crystal	space group	case	experimental value	theory	remark	result
titanium monoaluminide (TiAl)	P-3m1, trigonal	-	-	r2SCAN	-	electronic DOS in a window of about ±0.2 eV centered on the Fermi energy 0.693 states/eV per atom; ⟨v_F⟩ 4.049 10⁵ m/s
zinc-blende SiGe	-	(001)-plane biaxial strain: -2.4%	-	PBE	-	E_strain 12.04 meV/atom; average of the two in-plane principal stresses (tension taken as positive) -3.744 GPa
LaAu2B2	I4/mmm, tetragonal	-	-	PBEsol	-	frequency of the lowest Γ-point optical mode (negative values denote imaginary frequencies) 44.41 cm-1
TiRu3Al2	P-3m1, trigonal	-	-	PBEsol	-	product of resistivity and electron mean free path in the ab plane 10.30 10⁻¹⁶ Ω m²; c-axis resistivity scaling figure of merit (ρ_0λ) 11.27 10⁻¹⁶ Ω m²; ν_VRH 0.287; isotropic aggregate V_P 6.725 km s⁻¹; polycrystalline shear wave velocity 3.679 km s⁻¹; θ_D from the mean sound velocity 512.9 K
Hf2CN	R-3m	-	-	PBEsol	-	a-axis lattice constant 3.224 Å; c-axis length 15.79 Å; calculated density 13.43 g/cc; mean nearest-neighbour distance 2.274 Å
calcium subnitride (Ca2N)	R-3m, rhombohedral	(0001)-plane biaxial strain: +0.75%	-	PET-OMAD-S (machine-learned potential)	-	E_strain 1.016 meV/atom; average of the two in-plane principal stresses (tension taken as positive) 0.837 GPa
cubic perovskite potassium trifluoromagnesate	-	(001)-plane biaxial strain: +0.8%	-	HSE06	-	computed E_g^dir 9.737 eV
B2 WMo	-	-	-	PBE	-	electronic DOS in a window of about ±0.2 eV centered on the Fermi energy 0.514 states/eV per atom; ⟨v_F⟩ 6.428 10⁵ m/s; directionally averaged bare plasma frequency 7.637 eV; direction-averaged ρλ 6.979 10⁻¹⁶ Ω m²
hcp lutecium	-	-	resistivity = 59 μΩ cm (298 K)	r2SCAN	-	bulk resistivity at room temperature 51.1 micro-ohm cm
WMo2Ru	Fm-3m	-	-	PET-OMAD-S (machine-learned potential)	-	Hill shear modulus 80.59 GPa; aggregate Young's modulus Y (VRH) 220.5 GPa; elastic tensor component C11 346.7 GPa; elastic tensor component C12 245.3 GPa; elastic tensor component C44 109.9 GPa; ν_VRH 0.368
lanthanum monotelluride (LaTe)	P6_3/mmc, hexagonal	-	-	PBEsol	-	frequency of the lowest Γ-point optical mode (negative values denote imaginary frequencies) 95.62 cm-1
HfTiC	R3m, rhombohedral	-	-	PBEsol	-	formation energy per atom -0.69 eV/atom
CuAu-ordered Ga2PAs	P-4m2, tetragonal	-3% equibiaxial strain in (001), other strain components zero	-	LDA	-	E_strain 23.32 meV/atom; average of the two in-plane principal stresses (tension taken as positive) -6.302 GPa
2H-LiNbS2	P63/mmc	at 12 GPa	-	TASK	-	m_h* (harmonic average over directions) 0.449 mₑ
rock-salt tin monoarsenide	Fm-3m, cubic	under 3 GPa pressure	-	PET-MAD-S 1.6 (machine-learned potential)	without LO-TO splitting	top zone-centre optical mode 72 cm-1
orthorhombic barium dichloride	-	-	a = 7.878, b = 4.731, c = 9.415 Å (diffraction, on the paper's own axes), density = 3.86 g/cm³ (α)	PBEsol	-	a-axis lattice constant 7.781 Å; cell parameter along the b axis 4.686 Å; c-axis length 9.360 Å; calculated density 4.053 g/cc; mean nearest-neighbour distance 3.088 Å